DFT results

formula	symmetry	case	theory	remark	volume [Å³/atom]	expt.
SrBaZrVO$_{6}$	#216	-	PET-OMat-S (machine-learned potential)	-	13.6	-
Fe$_{4}$Pt$_{5}$Ni	#123	under an applied pressure of 1.5 GPa	DFT-r2SCAN	-	13.7	-
MgSc$_{3}$Se	#65	-	MACE-MPA-0 (machine-learned potential)	-	24.7	-
Fe13Ge3	Pm-3m	-3% uniaxial strain along [111]	DFT-PBEsol	-	10.9	-
ZrTi$_{5}$S$_{8}$	#65	-1.5% [001] uniaxial strain	GFN1-xTB (tight binding)	-	17.2	-
KAuPSe3	C2/m	+2.4% uniaxial strain along [100]	DFT-PBEsol	-	26.5	-
IrAgZnGa	#216	-	DFT-HSE06	-	14.8	-
Pd3Cu2In2	R-3m	-	DFT-PBEsol	-	15.5	-
InGa$_{6}$P$_{4}$Sb$_{3}$	#8	-	DFT-PBEsol	-	24.1	-
CdSe	Fm-3m	+0.75% uniaxial strain along [001]	OFR2	-	22.5	unstrained CdSe (P63mc): volume = 28.05 Å³/atom (diffraction)
UFe6Ge6	P6/mmm, no. 191	-	SevenNet-l3i5 (machine-learned potential)	-	14.2	-
WPdTe3Se	P3m1	-	DFT-r2SCAN	doubtful: it relaxed to a cell whose proportions differ from the given one's by over 8%	26.3	-
SrTa$_{2}$O$_{6}$	#162	-	DFT-r2SCAN	-	14.5	SrTa2O6 (Pnma): volume = 13.12 Å³/atom (diffraction)
ZrTiSn2Se2	P4mm	at 2 GPa	MACE-MPA-0 (machine-learned potential)	-	21.2	-
LaAu$_{3}$Al$_{2}$	#191	-	DFT-r2SCAN	-	20.0	-
CdHgOTe	#81	biaxially strained by +1.5% in the (001) plane	DFT-r2SCAN	-	24.7	-